Computed values

We ran PBE+D3 on Cr2AlC MAX phase [No. 194] and found that its isotropic shear modulus is 143 GPa, its isotropic Young's modulus is 344 GPa, its isotropic Poisson's ratio is 0.199, its elastic constant C11 is 374 GPa, its elastic constant C12 is 75.1 GPa and its elastic constant C13 is 110 GPa. Measurements on it find a shear modulus of 105 GPa (polycrystal, ultrasonic speeds of sound), a Young's modulus of 299 GPa (polycrystal, parallel to compaction direction, sample density 4.95 g/cm3) and a Poisson's ratio of 0.2.
We ran vdW-DF-cx on FeAl [Pm-3m] and found that its isotropic shear modulus is 107 GPa, its isotropic Young's modulus is 270 GPa, its isotropic Poisson's ratio is 0.260, its elastic constant C11 is 275 GPa, its elastic constant C12 is 144 GPa and its elastic constant C13 is 144 GPa. Experimentally, it has a Young's modulus of 260.4 GPa (ordered body centered cubic).
We ran HSE06 on eulytine-type Bi4Ge3O12 and found that its isotropic shear modulus is 43.6 GPa, its isotropic Young's modulus is 101 GPa, its isotropic Poisson's ratio is 0.160, its elastic constant C11 is 109 GPa, its elastic constant C12 is 20.0 GPa and its elastic constant C13 is 20.0 GPa. Experimentally, it has a C11 of 115.8 GPa (single crystal, 298 K) and a C12 of 27 GPa (single crystal, 298 K).
We ran PBE+D3 on sodalite-type Ca4Al6WO16 [No. 217] (remark: D3 may have made this false) and found that its isotropic shear modulus is 33.5 GPa, its isotropic Young's modulus is 88.6 GPa, its isotropic Poisson's ratio is 0.323, its elastic constant C11 is 107 GPa, its elastic constant C12 is 71.7 GPa and its elastic constant C13 is 71.7 GPa.
When wulfenite (PbMoO4) [No. 88] is calculated with r²SCAN, the isotropic shear modulus is 26.2 GPa, the isotropic Young's modulus is 70.5 GPa, the isotropic Poisson's ratio is 0.344, the elastic constant C11 is 113 GPa, the elastic constant C12 is 70.9 GPa and the elastic constant C13 is 54.5 GPa. As measured, it has a shear modulus of 24.5 GPa (wulfenite, single crystal, 298 K, isotropic average), a Young's modulus of 66 GPa, a Poisson's ratio of 0.342 (298 K, Hill average from single-crystal elastic constants, ultrasonic pulse), a C11 of 109 GPa (ultrasound velocities), a C12 of 63 GPa (wulfenite, single crystal, 298 K) and a C13 of 50.7 GPa (experiment of Gabrielyan 1975).
When AlB2-type VB2 is calculated with optB88-vdW, the isotropic shear modulus is 233 GPa, the isotropic Young's modulus is 548 GPa, the isotropic Poisson's ratio is 0.174, the elastic constant C11 is 669 GPa, the elastic constant C12 is 120 GPa and the elastic constant C13 is 125 GPa. Experiment gives VB2 (P6/mmm) a Young's modulus of 510 GPa.
We ran r²SCAN+D3 on cubanite (CuFe2S3) [Pnma] (remark: D3 may have made this false) and found that its isotropic shear modulus is 25.1 GPa, its isotropic Young's modulus is 67.5 GPa, its isotropic Poisson's ratio is 0.345, its elastic constant C11 is 116 GPa, its elastic constant C12 is 49.3 GPa and its elastic constant C13 is 51.0 GPa.
We ran PBE+D3 on CaZn2 [No. 74] and found that its isotropic shear modulus is 26.9 GPa, its isotropic Young's modulus is 68.7 GPa, its isotropic Poisson's ratio is 0.276, its elastic constant C11 is 116 GPa, its elastic constant C12 is 14.8 GPa and its elastic constant C13 is 35.5 GPa.
We ran optB88-vdW on 2H-ZnS and found that its isotropic shear modulus is 32.0 GPa, its isotropic Young's modulus is 83.5 GPa, its isotropic Poisson's ratio is 0.304, its elastic constant C11 is 117 GPa, its elastic constant C12 is 54.4 GPa and its elastic constant C13 is 39.9 GPa. Experimentally, ZnS (P63mc) has a shear modulus of 33.3 GPa (single crystal), a Young's modulus of 87.3 GPa (single crystal), a Poisson's ratio of 0.31 (single crystal), a C11 of 122 GPa (single crystal, ultrasonic), a C12 of 59 GPa (single crystal, ultrasonic) and a C13 of 50.9 GPa.
When CeCoIn5 [No. 123] is calculated with PBE, the isotropic shear modulus is 39.3 GPa, the isotropic Young's modulus is 98.4 GPa, the isotropic Poisson's ratio is 0.251, the elastic constant C11 is 120 GPa, the elastic constant C12 is 35.7 GPa and the elastic constant C13 is 40.3 GPa.
We ran r²SCANh on cyanospinel K2Cd(CN)4 and found that its isotropic shear modulus is 3.03 GPa, its isotropic Young's modulus is 8.57 GPa, its isotropic Poisson's ratio is 0.416, its elastic constant C11 is 22.1 GPa, its elastic constant C12 is 14.3 GPa and its elastic constant C13 is 14.3 GPa.
When diopside (CaMgSi2O6) [C2/c] is calculated with PBE0, the isotropic shear modulus is 69.8 GPa, the isotropic Young's modulus is 172 GPa, the isotropic Poisson's ratio is 0.236, the elastic constant C11 is 202 GPa, the elastic constant C12 is 69.1 GPa and the elastic constant C13 is 55.5 GPa. Experiment gives CaMgSi2O6 (C2/c) a shear modulus of 67 GPa (Ca-pyroxene), a Young's modulus of 160.3 GPa (diopside, isotropic mean value for mineral) and a Poisson's ratio of 0.26 (diopside, isotropic mean value for mineral).